First-principles data

InGa₂As₂Sb (space group Imm2)
functional: PBEsol
E_form: -0.18 eV/atom

β-lithium aluminide (space group Fd3̄m)
functional: SevenNet-l3i5 (machine-learned potential)
E_form: -0.20 eV/atom
experiment: formation enthalpy = -48.1 kJ/mol (298 K)

Hf₂NbNiSi₄ (space group Pm)
functional: LAK
remark: doubtful: it includes the strain energy of another functional's geometry
E_form: -0.44 eV/atom

Sr₂BiNbO₆ (space group P4/mmm)
functional: PBEsol
E_form: -2.31 eV/atom

AgCuPdAl (space group F-43m)
functional: PET-MAD-S 1.6 (machine-learned potential)
E_form: -0.31 eV/atom

BaMgC₂O₆ (space group R3̄c)
functional: PBE
E_form: -2.20 eV/atom
experiment: formation enthalpy = -2351 kJ/mol (298.15 K, temperature dependence of the solubility product)

Nb2CoAlS2 (space group Pm)
functional: LDA
remark: doubtful: it includes the strain energy of another functional's geometry
E_form: -0.80 eV/atom

half-Heusler HfCoBi (space group F4̄3m)
functional: WC
E_form: -0.32 eV/atom

ZnBi₂PbO₆ (space group R3)
functional: PBE
E_form: -1.07 eV/atom

RbMnGaF6 (space group Imma)
functional: PBE+U
E_form: -3.03 eV/atom

Sr₂Pt₅Zn₅ (space group Amm2)
functional: PBEsol
E_form: -0.61 eV/atom

As₂O₂Te (space group R3m)
functional: MACE-MPA-0 (machine-learned potential)
remark: doubtful: it includes the strain energy of another functional's geometry
E_form: -0.32 eV/atom

rutile NbO2 (space group P42/mnm)
functional: PBE
remark: doubtful: it includes the strain energy of another functional's geometry
E_form: -2.54 eV/atom
experiment: formation enthalpy = -2.75 eV/atom (rutile type)

SnSi₅C₆ (space group P3m1)
functional: PET-OMat-S (machine-learned potential)
E_form: 0.01 eV/atom

LuScTi₂O₇ (space group C2/c)
functional: SevenNet-l3i5 (machine-learned potential)
E_form: -3.34 eV/atom

Co₂PtSi₆ (space group Immm)
functional: RPBE
remark: doubtful: it includes the strain energy of another functional's geometry
E_form: -0.40 eV/atom

BaSrRu2O6 (space group Fm-3m)
functional: BLYP
remark: doubtful: it includes the strain energy of another functional's geometry
E_form: -1.89 eV/atom

ordered In₀.₅Ga₀.₅N (space group P3m1)
functional: LDA
remark: doubtful: it includes the strain energy of another functional's geometry
E_form: -0.38 eV/atom

K₂Mn₂PAs (space group P4mm)
functional: PBE
E_form: -0.43 eV/atom

KLiTa2O6 (space group Pmm2)
functional: PBE
E_form: -2.67 eV/atom

PbBi₆Te₁₀ (space group R3̄m)
functional: LDA
E_form: -0.25 eV/atom
experiment: formation enthalpy = -333 kJ/mol (298 K)

ordered Ta₀.₅Nb₀.₅Ru (space group P4mm)
functional: r2SCAN
E_form: -0.32 eV/atom

cubic SnTiO₃
functional: LDA
E_form: -2.59 eV/atom

Pb₆S₃Se₂Te (space group P4/mmm)
functional: PBE
E_form: -0.51 eV/atom

lutetium orthoaluminate (space group I4/mcm)
functional: SCAN
remark: doubtful: it includes the strain energy of another functional's geometry
E_form: -3.66 eV/atom

CoZnO₂ (space group Cm)
functional: PBEsol
E_form: -1.05 eV/atom

Na6CdCl8 (space group Fm-3m)
functional: LDA
remark: doubtful: it includes the strain energy of another functional's geometry
E_form: -1.83 eV/atom

tantalum(V) chloride (space group P2₁/c)
functional: optB88-vdW
E_form: -1.60 eV/atom
experiment: TaCl5 (monoclinic, C2/m): formation enthalpy = -859 kJ/mol (298 K)

SnSeTe, 2D form
functional: rVV10
remark: doubtful: it includes the strain energy of another functional's geometry
E_form: -0.01 eV/atom

ordered LiBr₀.₇₅Cl₀.₂₅ (space group Pm3̄m)
functional: PBE
E_form: -1.67 eV/atom

HfTaNbC₃ (space group P3m1)
functional: PBEsol
E_form: -0.80 eV/atom

In₆AlN₇ (space group C2/m)
functional: SevenNet-l3i5 (machine-learned potential)
E_form: 0.13 eV/atom